- AlBa₂Si₃ (Imm2, orthorhombic): optB88-vdW density of states N(E) averaged over approximately E_F ± 0.2 eV 0.471 states/eV per atom
- AgNa₂Cl₃ (Immm, orthorhombic), +2% biaxial strain in the (001) plane: r2SCAN frequency of the lowest Γ-point optical mode (negative values denote imaginary frequencies) 55.84 1/cm
- LaSeO3Cl (P21/m): PBEsol mean high-frequency relative permittivity 3.107, n_∞ (orientational average) 1.763
- Au₂YGe₂ (I4/mmm, tetragonal), at 6 GPa: r2SCAN cell volume per atom 18.8 Å^3/atom
- Cd5S4Te (R3m): r2SCAN density ρ 4.997 g cm⁻³, average nearest-neighbour interatomic distance 2.570 Å, lattice constant a 4.250 Å, lattice constant c 52.13 Å, mean distance between the cadmium site and the 4 closest atoms 2.608 Å
- NbZrSb (I4/mmm, tetragonal): PET-OMat-S (machine-learned potential) (remark: without LO-TO splitting) highest Γ-point phonon frequency 226 1/cm
- AlFe₃Si₂ (P4/mmm, tetragonal): PET-OMat-S (machine-learned potential) cell volume per atom 10.9 Å^3/atom
- CaLaS2F (P4/nmm): HSE06 cell volume per atom 22.9 Å^3/atom
- KCs2P (Fm-3m): PBEsol+D3 E_form -0.16 eV/atom
- AlIrRuTa (Pmmm, orthorhombic): r2SCAN (remark: without LO-TO splitting) highest Γ-point phonon frequency 316 1/cm
- Pb₅SeTe₄ (C2/m, monoclinic), +3% biaxial strain in the (010) plane: LDA E_strained − E_unstrained 16.47 meV atom⁻¹, average in-plane stress (tensile positive) 2.639 GPa
- AlYSc₂N₄ (P3m1, trigonal): HSE06 density ρ 3.932 g cm⁻³, average nearest-neighbour interatomic distance 2.054 Å, lattice constant a 3.630 Å, lattice constant c 9.693 Å, mean distance between the yttrium site and the 4 closest atoms 2.207 Å
- Pt₄Cu (Fmmm, orthorhombic): LDA density of states N(E) averaged over approximately E_F ± 0.4 eV 1.290 states/eV per atom
- Ba2Mg2Al (C2/m): r2SCAN lattice constant a 7.978 Å, b 11.40 Å, lattice constant c 5.047 Å, density ρ 3.269 g cm⁻³, average nearest-neighbour interatomic distance 3.238 Å, mean bond length at the Mg site for 3-fold coordination 2.952 Å
- RuVAs (F-43m, cubic): PBEsol bulk elastic modulus 202 GPa
- CaMnBr4Cl2 (C2): GW (G₀W₀@r2SCAN) calculated energy gap 2.29 eV
- AlW₅ (P4/mmm, tetragonal): PBEsol C33 316.8 GPa, C44 87.27 GPa, Poisson's ratio (Voigt–Reuss–Hill average) 0.345, speed of sound (longitudinal, polycrystalline) 4.789 km/s, v_t (polycrystal) 2.331 km/s, Debye temperature from elastic constants 312.7 K
- molybdenum diarsenide (C2/m, monoclinic): r2SCAN cell volume per atom 17.0 Å^3/atom [observed: MoAs2 (C2): volume 16.77 Å³/atom (diffraction)]
- TiHfS₄ (C2/c, monoclinic), on the lattice of HfZrS4: rVV10 (remark: without LO-TO splitting) highest Γ-point phonon frequency 312 1/cm
- Zn₂Au₂CaBa (P-3m1, trigonal): MS-B86bl cell volume per atom 25.1 Å^3/atom
- Ni8Sn (I4/mmm), +3% biaxial strain in the (001) plane: HSE03 (remark: doubtful: the cell isn't fully relaxed) magnetic moment per atom 0.67 μ_B/atom
- Al₂Pd₂MgBa (P-3m1, trigonal): HSE06 frequency of the lowest Γ-point optical mode (negative values denote imaginary frequencies) 66.46 1/cm
- gallium orthophosphate (I-4, tetragonal): optB86b-vdW calculated minimum direct band gap 5.047 eV [observed: GaPO4 (P3121): band gap 7.1 eV]
- Ga₂CaSiN₄ (I-42m, tetragonal): r2SCAN lattice constant a 4.930 Å, lattice constant c 7.718 Å, density ρ 4.669 g cm⁻³, average nearest-neighbour interatomic distance 1.876 Å